First-principles data

Calculations on Pd2Au (Immm) with r2SCAN meta-GGA (remark: doubtful) yield a DOS within ~0.4 eV of EF of 0.966 states/eV per atom.

With DFT (PBEsol), we obtain for As on the Ge site in Si2CGe (P-4m2) (1-in-8 replacement) a lattice constant a of 3.447 Å, a c-axis lattice parameter of 5.034 Å, an average nearest-neighbor distance at the 4-coordinate dopant site of 2.337 Å and a relative variation of the volume per atom of 0.231 %.

With rev-vdW-DF2, we obtain for I on the S site in W2STe3 (P3m1) (1-in-4 replacement) an energy of substitution of 1.6 eV.

Calculations on the (11-20) surface of AuGaTe2 (R3m) (4.4 Å film) with DFT (PBEsol) yield a mean nearest-neighbour (NN) spacing of 2.605 Å, a slab thickness d between the centres of the outermost atoms of 3.402 Å and a closest atom–atom distance of 2.600 Å.

Calculations on LiInS2 (R3m) with HSE06@PBE yield a calculated minimum direct band gap of 2.906 eV. Experimentally, LiInS2 (orthorhombic wurtzite-type (beta-NaFeO2 type), Pna21) has a band gap of 3.57 eV (single crystal, 300 K, optical absorption edge).

Calculations on the (001) surface of YNbO4 (P2/c) (5.3 Å film) with DFT (PBE) yield a CBM depth below vacuum of 3.2 eV.

With DFT (PBEsol), we obtain for a (001)-oriented W2MoSi6 surface (C222) (film thickness 13.2 Å) an E_surf of 2.3 J/m2.

With vdW-DF-cx, we obtain for Nb on the vanadium site in HfVTe4 (P2/m) (1-in-4 replacement) a DOS within ~0.4 eV of EF of 0.566 states/eV per atom, a spin polarization ratio near the Fermi energy of 43.06 %, a total spin magnetic moment of the cell of 4.83 μ_B and a maximum local spin moment of 1.634 μ_B.

Calculations on WMoO6 (Pmn21) with r2SCAN meta-GGA yield a calculated minimum direct band gap of 2.613 eV.

With DFT (PBEsol), we obtain for MnV3Al2B4 (Cm) a calculated band gap of 0.0 eV.

Calculations on the (110) surface of HfZrO4 (I41/a) (3.6 Å film) with DFT (PBE) yield a calculated minimum direct band gap of 3.743 eV.

Calculations on MoSeTe (P-6m2) with HSEsol yield a calculated largest spacing between adjacent energy levels near the Fermi level of 0.788 eV and a calculated E_LUMO − E_HOMO of 0.788 eV.

Calculations on Na4BaSrCd2Sb4 (Pm) with PW91 (remark: doubtful: it includes the strain energy of another functional's geometry) yield an energy relative to the composition-weighted average of Na2SrCdSb2 and Na2BaCdSb2 in their Pmc21 forms of 1.366 meV/atom.

Calculations on Te on the Se site (site 1 of 3) in HfSn4S7Se3 (P1) (1-in-6 replacement) with PBE0@PBE yield a calculated largest spacing between adjacent energy levels near the Fermi level of 1.577 eV and a calculated E_LUMO − E_HOMO of 1.577 eV.

With SCAN, we obtain for ZrTiV2Si8 (C222) (remark: doubtful: it includes the strain energy of another functional's geometry) an E_form of -0.4 eV/atom.

With LAK, we obtain for neutral interstitial H in HfWCN (P3m1) (36-atom host supercell, chemical potentials taken from the elemental phases) (remark: doubtful: it includes the strain energy of another functional's geometry) a formation energy E_f of -0.4 eV.

Calculations on Ru2Sb2TeS (P21) with DFT (PBE) yield a lowest zone-center optical phonon frequency (negative if imaginary) of 84.87 cm-1.

Calculations on a neutral Sb-on-Li antisite defect in LiSbBr4 (R-3m) (24-atom host supercell, chemical potentials taken from the elemental phases) with PBE+D3(BJ) yield a formation energy E_f of 0.8 eV.

With r2SCAN meta-GGA, we obtain for a neutral missing O atom (site 3 of 8) in MgZnO2 (Cm) (32 atoms/cell) an average outward displacement of the defect's nearest neighbors of -0.070 Å and a largest displacement of a host atom of 0.249 Å.

With DFT (PBE), we obtain for a neutral N vacancy (next to 6 Zr) in Hf2Zr2N3 (R3m) (28-atom cell) an average outward displacement of the defect's nearest neighbors of 0.042 Å and a largest displacement of a host atom of 0.058 Å.

Calculations on a (0001)-oriented α-Ga2O3 surface (R-3c) (film thickness 9.0 Å) with DFT (PBE) yield a CBM depth below vacuum of 3.9 eV. As measured, Ga2O3 (C2/m) has an electron affinity of 4 eV (approximate).

Calculations on HfZrCl8 (P2) with PBE0 (remark: doubtful: it includes the strain energy of another functional's geometry) yield an energy relative to the composition-weighted average of HfCl4 and ZrCl4 in their P2/c forms of -0.129 meV/atom.

Calculations on a (100)-oriented Ca2CuO2Cl2 surface (I4/mmm) (film thickness 5.7 Å) with r2SCAN meta-GGA yield a WF of 4.7 eV.

Calculations on Hg2SSe (P3m1) with PET-MAD-S 1.6 (machine-learned potential) yield a modulus of rigidity (Hill average) of 14.20 GPa, an E_VRH of 38.91 GPa, an elastic stiffness constant C11 of 68.67 GPa, an elastic stiffness constant C12 of 42.44 GPa, an elastic stiffness constant C13 of 35.99 GPa and an elastic stiffness constant C33 of 82.88 GPa.

Calculations on HgIn (R-3m) with DFT-LDA yield a DOS within ~0.4 eV of EF of 0.440 states/eV per atom.

With r²SCAN+rVV10, we obtain for a neutral missing As atom in CdAs2O6 (P-31m) (27-atom host supercell, chemical potentials taken from the elemental phases) (remark: doubtful: it includes the strain energy of another functional's geometry) a formation energy E_f of 12.1 eV.

With DFT (PBE), we obtain for the (0001) surface of WMo3 (R-3m) (3.7 Å film) an E_surf of 3.1 J/m2.

Calculations on TiNbCN (I-4m2) with PET-OMat-S (machine-learned potential) yield a K0 of 273 GPa.

With HSE06@PBE, we obtain for a sheet of WMoS3Se (Pm) (2 layers) a calculated band gap of 1.7 eV.

With DFT-LDA, we obtain for a neutral Li-on-C antisite in LiC (Immm) (32-atom cell) a total spin magnetic moment of the cell of 1 μ_B and a maximum local spin moment of 0.759 μ_B.

Calculations on the (100) surface of Na4PdPtAs4 (C2/m) (20.4 Å film) with DFT (PBE) yield an E_surf of 0.2 J/m2.

Calculations on a (010)-oriented Cd2SnO4 surface (Pbam) (film thickness 10.0 Å) with SevenNet-0 (machine-learned potential) yield an E_surf of 0.7 J/m2.